Computed values

HSE run on Ba₂PdCmO₆ (space group No. 225) finished: computed band gap = 0.00 eV
r²SCAN run on CuRh₄Hf₃ (space group No. 47) finished: computed band gap = 0.00 eV
HSE run on MnHgTlCl₅ (space group No. 15) finished: computed band gap = 3.12 eV
GW (G0W0@r²SCAN) run on Sn₄Sr₄O₁₁ (space group No. 6) finished: computed band gap = 1.02 eV
HSE run on IrF6 (space group Pnma) finished: computed band gap = 2.98 eV
HSE run on UGaRbCl₆ (space group No. 163) finished: computed band gap = 3.02 eV
HSE run on C₁₃H₁₂N₄O (space group No. 2) finished: computed band gap = 3.60 eV
r²SCAN run on AuAg₄Ca (space group No. 216) finished: computed band gap = 0.00 eV
HSE run on Pt₆PdNi₅ (space group No. 71) finished: computed band gap = 0.00 eV
r²SCAN run on Cu₂Ba (space group No. 141) finished: computed band gap = 0.00 eV
r²SCAN run on Pd₂LaSi (space group No. 63) finished: computed band gap = 0.00 eV
r²SCAN run on MgCu9In2 (space group R-3m) finished: computed band gap = 0.00 eV
r²SCAN run on Sn₂Ag₂MgSr (space group No. 164) finished: computed band gap = 0.00 eV
HSE run on PuCeRb₂Se₄ (space group No. 10) finished: computed band gap = 2.21 eV
HSE run on IrBiCl₆ (space group No. 5) finished: computed band gap = 2.94 eV
r²SCAN+rVV10 run on SrAg2HgBr6 (space group R3) finished: computed band gap = 1.31 eV
r²SCAN run on Er3Au3Sb4 (space group I-43d) (remark: 4f levels left out) finished: computed band gap = 0.79 eV
r²SCAN+rVV10 run on KNBr (space group No. 12) finished: computed band gap = 4.24 eV
r²SCAN run on ZrPuBa₂O₆ (space group No. 225) finished: computed band gap = 1.35 eV
HSE run on Sr5Sn2P6 (space group Pbam) finished: computed band gap = 0.75 eV
GW (G0W0@r²SCAN) run on Al2O3 (space group Pbcn) finished: computed band gap = 8.99 eV; vs experiment: Al2O3 (R-3c): band gap 8.8 eV
GW (G0W0@r²SCAN) run on Mg₂BaS₃ (space group No. 71) finished: computed band gap = 3.79 eV
r²SCAN+rVV10 run on Sn₄PdP₂ (space group No. 10) finished: computed band gap = 0.00 eV
r²SCAN+rVV10 run on Ca₂O₂Br₃ (space group No. 12) finished: computed band gap = 1.76 eV
HSE run on CsZnNpSe3 (space group Cmcm) finished: computed band gap = 1.74 eV
HSE run on V4OF11 (space group P1) finished: computed band gap = 2.76 eV
r²SCAN run on LiO2 (space group Pbca) finished: computed band gap = 0.36 eV
r²SCAN+rVV10 run on C₉H₆BrClS (space group No. 14) finished: computed band gap = 3.25 eV
r²SCAN+rVV10 run on C₁₂H₁₆O₅ (space group No. 2) finished: computed band gap = 4.45 eV
HSE run on C₂₂H₃₄Al₂N₂ (space group No. 2) finished: computed band gap = 3.60 eV
HSE run on Ta3SIBr6 (space group P3m1) finished: computed band gap = 1.58 eV
HSE run on C₁₁H₁₄AuCl₄NOS (space group No. 2) finished: computed band gap = 2.84 eV